1. K₄BePAs (R3m), +2.25% shear strain between [1-100] and [0001]: RPBE+D3 conduction-band effective mass 0.30 mₑ
2. SrZnF₄ (Cmc2₁), on the lattice of BaZnF4: HSE06@PBE calculated minimum direct band gap 6.852 eV
3. Nd₇Ni₅In₆Ge₃ (P6̄): PBE cell parameter a 11.44 Å, c-axis lattice parameter 4.146 Å
4. Zr2InS3 (P-3m1), at 0.5 GPa: PBE+SOC density of states within about 0.2 eV of the Fermi energy 0.475 states/eV per atom
5. CsCu₂I₃ (Cmcm), +1.5% biaxial strain in the (010) plane: r²SCAN conduction-band effective mass 0.28 mₑ
6. PbSrTi₂O₆ (P4/mmm), at 20 GPa: revPBE hole effective mass mh* harmonically averaged over directions 0.479 mₑ
7. AlB6As7 (Fmm2): PET-OMAD-S (machine-learned potential) (remark: doubtful: it includes the strain energy of another functional's geometry) formation energy per atom 0.5 eV/atom
8. LaTa₃O₉ (C2/m), +2% uniaxial strain along [010]: rev-vdW-DF2 calculated Eg 2.3 eV [measured: unstrained LaTa3O9 (perovskite): band gap = 3.87 eV]
9. La₃Pt (P6₃/mmc): PBEsol mass per unit volume 9.232 g/cm^3, average nearest-neighbour interatomic distance 3.027 Å, cell parameter a 7.394 Å, c-axis lattice parameter 4.649 Å, ⟨dNN⟩ (Pt site, 12-fold coordination) 3.365 Å
10. HfZrSe₄, atomically thin sheet, +1.6% biaxial strain in its plane: PBEsol electron affinity 5.1 eV
11. B27 TiSi: LDA (VWN) density of states within about 0.2 eV of the Fermi energy 0.301 states/eV per atom
12. WTiRu₂O₈ (P2/m): RPBE density of states within about 0.4 eV of the Fermi energy 0.523 states/eV per atom
13. Ge₉Sn (Imm2): PET-OMat-S (machine-learned potential) bulk modulus K 53 GPa
14. MnTe (P6₃/mmc): PET-OMat-S (machine-learned potential) (remark: doubtful: it relaxed to a cell whose proportions differ from the given one's by over 8%) formation energy per atom -0.1 eV/atom [measured: formation enthalpy = -109 kJ/mol, or -0.563 eV per atom (at 298 K, from electromotive forces at 300–450 K)]
15. rutile TiO₂, +2% uniaxial strain along [100], other dimensions held: HSE06 calculated Eg 3.4 eV [measured: unstrained TiO2 (rutile, P42/mnm): band gap = 3.0 eV]
16. In₃As₂Sb (I4̄m2): PBE formation energy per atom -0.2 eV/atom
17. Zr₂Ti₃N₅ (R3̄m), -3% biaxial strain in the (0001) plane: PBEsol density of states within about 0.2 eV of the Fermi energy 0.368 states/eV per atom, elastic strain energy 28.98 meV per atom, half-trace of the in-plane stress tensor (compression negative) -15.43 GPa
18. Bi₃SbTe₆ (R3m): HSEsol calculated Eg 0.4 eV
19. PdAu₇ (Fm3̄m): EAM (force field) longitudinal wave velocity of the polycrystalline aggregate 3.382 km s⁻¹, transverse elastic wave velocity in the polycrystal 1.285 km s⁻¹, Debye temperature (elastic) 169.8 K
20. HfS₂ (P2₁/c): revPBE (remark: doubtful: it includes the strain energy of another functional's geometry) energy per atom referenced to the P42/nmc structure -167.2 meV per atom
21. In2AlSbAs2 (P3m1): MACE-MPA-0 (machine-learned potential) volume 29 Å^3/atom
22. HfSiGe₂ (Pm): PBEsol density of states within about 0.2 eV of the Fermi energy 0.592 states/eV per atom, average Fermi velocity 4.108 10⁵ m/s
23. Ga2AlAs3 (Imm2), +1% biaxial strain in the (001) plane: GFN1-xTB (tight binding) (remark: without LO-TO splitting) highest-frequency Γ mode without LO–TO splitting 318 cm⁻¹
24. B2NP (P-6m2), at 6 GPa: GFN1-xTB (tight binding) (remark: doubtful: it relaxed to a cell whose proportions differ from the given one's by over 8%) volume 11 Å^3/atom